DFT results

We ran GFN1-xTB (tight binding) on Ge2Si (space group I41/amd) (+3% biaxial strain in the (001) plane) and found that its calculated smallest direct gap is 0.214 eV.

We ran r2SCAN meta-GGA on AlTaWTi (space group F-43m) and found that its lowest optical phonon at the zone centre (negative if imaginary) is 140.4 cm⁻¹.

When Li2O (space group Fm-3m) (+1% biaxial strain in the (001) plane) is calculated with DFT-LDA, the volume is 7.7 Å³/atom. Measurements on unstrained Li2O (Fm-3m) find a volume of 8.22 Å³/atom (diffraction).

When InBNP (space group P3m1) is calculated with PET-OMAD-S (machine-learned potential) (remark: without LO-TO splitting), the highest zone-center phonon frequency is 898 cm-1.

When LaKO2 (space group R-3m) is calculated with GGA-PBEsol, the bulk modulus is 72 GPa.

When Sr2NH (space group R-3m) (+1.2% strain applied along the [11-20] axis) is calculated with PBE+D4, the energy relative to the unstrained cell is 0.777 meV/atom and the uniaxial stress, positive in tension is 1.135 GPa.

When zinc-blende BP (space group F-43m) is calculated with GGA-PBEsol, the highest zone-centre vibration of the computed cell is 811.6 cm⁻¹.

We ran GGA-PBEsol on Co2LaB2 (space group I4/mmm) and found that its phonon-limited resistivity at 300 K is 20.9 μΩ cm. In experiments on it, the resistivity is 70 μΩ cm (polycrystal, 300 K, DC four-probe).

We ran GGA-PBEsol on Mg2CaN2 (space group P-3m1) ((0001)-plane biaxial strain: -1.6%) and found that its shear modulus (Hill average) is 80.26 GPa, its Young's modulus (Hill average) is 196.1 GPa, its elastic constant C11 is 241.7 GPa, its elastic constant C12 is 81.90 GPa and its elastic constant C13 is 62.40 GPa.

We ran GGA-PBEsol on MoNbCSi (space group P3m1) and found that its formation energy is -0.26 eV/atom.

When ZnBeS2 (space group P-4m2) (-0.5% strain applied along the [100] axis) is calculated with PW91, the calculated band gap is 3.05 eV.

When half-Heusler PtHfGe (space group F-43m) (+0.8% strain applied along the [001] axis) is calculated with PET-MAD-S 1.6+D3(BJ) (machine-learned potential), the energy relative to the unstrained cell is 0.409 meV/atom and the uniaxial stress, positive in tension is 0.842 GPa.

When Ag2CuRh (space group P4/mmm) is calculated with GGA-PBEsol, the longitudinal speed of sound in a polycrystal is 4.583 km/s, the transverse speed of sound in a polycrystal is 2.165 km/s and the elastic Debye temperature is 297.2 K.

When AlCuPt (space group P3m1) is calculated with r2SCAN meta-GGA, the phonon-limited resistivity at 300 K is 8.7 μΩ cm.

When ordered In0.5Ga0.5As0.5P1.5 (space group P3m1) is calculated with LAK, the calculated band gap is 0.00 eV.

We ran GGA-PBEsol on hcp Re (space group P63/mmc) (-1.2% biaxial strain in the (0001) plane) and found that its lattice constant a is 2.718 Å, its lattice constant c is 4.475 Å, its density is 21.61 g/cm³, its mean distance to the nearest neighbour is 2.718 Å, its shortest distance from Re to its first shell of neighbours is 2.718 Å and its longest distance from Re to its first shell of neighbours is 2.733 Å. Experiment gives unstrained Re (hcp, P63/mmc) a = 2.761, c = 4.458 Å (293 K). Experiment gives unstrained Re (hexagonal close-packed, P63/mmc) a density of 21.04 g/cm³.

We ran r2SCAN meta-GGA on B2 AlCo (space group Pm-3m) ((001)-plane biaxial strain: -1%) and found that its volume is 11.1 Å³/atom.

When defect chalcopyrite Al2ZnSe4 (constrained to the CdAl2Se4 lattice) is calculated with PET-OMAD-S (machine-learned potential), the elastic constant C44 is 31.63 GPa, the Poisson's ratio (Hill average) is 0.191, the longitudinal speed of sound in a polycrystal is 3.925 km/s, the transverse speed of sound in a polycrystal is 2.426 km/s and the elastic Debye temperature is 271.4 K.

When SbGaP2 (space group R3m) is calculated with GGA-PBEsol, the density of states within about 0.2 eV of the Fermi level is 0.160 states/eV per atom and the mean Fermi velocity is 4.780 10⁵ m/s.

We ran r2SCAN meta-GGA on CsCl-type PdCa and found that its bulk modulus is 61 GPa.

We ran r2SCAN meta-GGA on hexagonal PdTe (-3.6% strain applied along the [0001] axis) and found that its density of states within about 0.2 eV of the Fermi level is 0.485 states/eV per atom, its mean Fermi velocity is 6.168 10⁵ m/s, its Drude plasma energy (mean over directions) is 6.092 eV, its Drude plasma energy (in the basal plane) is 5.591 eV, its Drude plasma energy (along c) is 6.987 eV and its resistivity times mean free path, ρλ (mean over directions) is 9.365 10⁻¹⁶ Ω m².

We ran GGA-PBEsol on Rh2Sr (space group Fd-3m) and found that its density of states within about 0.2 eV of the Fermi level is 1.138 states/eV per atom, its shear modulus (Hill average) is 44.90 GPa, its Young's modulus (Hill average) is 120.3 GPa, its elastic constant C11 is 175.7 GPa, its elastic constant C12 is 99.37 GPa and its elastic constant C44 is 50.04 GPa.

When wurtzite ZnS ((0001)-plane biaxial strain: +2%) is calculated with GLLB-SC, the mean electron effective mass is 0.20 m_e. In the lab, unstrained ZnS (P63mc) shows an electron mass of 0.28 m_e (experimental value quoted from Madelung's 1992 compilation).

We ran DFT-LDA on CuNi (space group R-3m) (constrained to the PtCu lattice) and found that its mean Fermi velocity is 2.908 10⁵ m/s and its largest spin moment on one atom is 0.309 μB.

When cubic BAs (space group F-43m) ((001)-plane biaxial strain: +1.5%) is calculated with SCAN, the mean electron effective mass is 0.30 m_e.

When alpha-Ta2C (space group P-3m1) ((0001)-plane biaxial strain: -3.6%) is calculated with r2SCAN meta-GGA, the volume is 13.1 Å³/atom. Experiment gives unstrained Ta2C (P-3m1) a volume of 13.77 Å³/atom (293 K, diffraction).

When ordered Sc0.5Al0.5N (space group P3m1) ((0001)-plane biaxial strain: -4.5%) is calculated with HSE06 hybrid DFT, the calculated smallest direct gap is 4.149 eV.

When calcite-type MgCO3 ((0001)-plane biaxial strain: -1%) is calculated with PBE+D4, the volume is 9.5 Å³/atom. Experimentally, unstrained MgCO3 (R-3c) has a volume of 9.30 Å³/atom (diffraction).

When TiMo3 (space group Cmmm) is calculated with DFT-LDA, the density of states within about 0.2 eV of the Fermi level is 0.881 states/eV per atom and the mean Fermi velocity is 4.542 10⁵ m/s.

We ran PET-MAD-S 1.6 (machine-learned potential) on hexagonal ReB2 (space group P63/mmc) and found that its volume is 9.1 Å³/atom. Experimentally, it has a volume of 9.08 Å³/atom (diffraction).

When Cu2LiP2 (space group I4/mmm) is calculated with rev-vdW-DF2, the volume is 14.3 Å³/atom. In experiments on it, the volume is 14.43 Å³/atom (diffraction).

When TiCuAl (space group I4mm) is calculated with EAM (force field) (remark: doubtful: it relaxed to a cell whose proportions differ from the given one's by over 8%), the volume is 15.6 Å³/atom.